Computed values

Within r2SCAN, the (010) surface of Ni2PAs (space group C2/m) (8.7 Å film) is found to have a mean density of states in a window of roughly ±0.2 eV centred on EF of 0.422 states/eV per atom.
niobium tin sulfide (NbSn3S8) (space group No. 164) was studied in vdW-DF-C09, where its compression modulus equals 43 GPa.
A (1 1 0) slab of palladium nickel silicide (PdNiSi2) (space group No. 99) (t_film = 4.6 Å) was studied in PBE (remark: doubtful: the k-mesh, or the interpolation on it, may be too coarse), where its mean density of states in a window of roughly ±0.2 eV centred on EF equals 0.290 states/eV per atom.
Within PET-OMAD-S (machine-learned potential), Na3LiH8N4 (space group C2) is found to have a formation energy of -0.4 eV atom⁻¹.
In experiments on InN (P63mc), the volume is 15.39 Å³/atom (diffraction). indium nitride (InN) was studied in PBE+D3, where its V/N equals 16 Å³/atom.
Within PBEsol, intermetallic CoPtCu (space group No. 156) is found to have a mean density of states in a window of roughly ±0.2 eV centred on EF of 0.938 states/eV per atom, a ⟨vF⟩ of 3.645 10⁵ m/s, a DOS spin polarization near EF of -63.24 % and a highest spin magnetic moment among all atomic sites of 1.744 μ_B.
Within PBE+D3(BJ), a freestanding sheet of BiSbTe3 (space group No. 160) (1L) is found to have a cleavage energy of 0.5 J m⁻².
Within PET-OMat-S (machine-learned potential), a (0 1 0) slab of hafnium titanium silicide (HfTiSi4) (space group No. 38) (t_film = 7.2 Å) is found to have a surface energy σ of 1.8 J m⁻².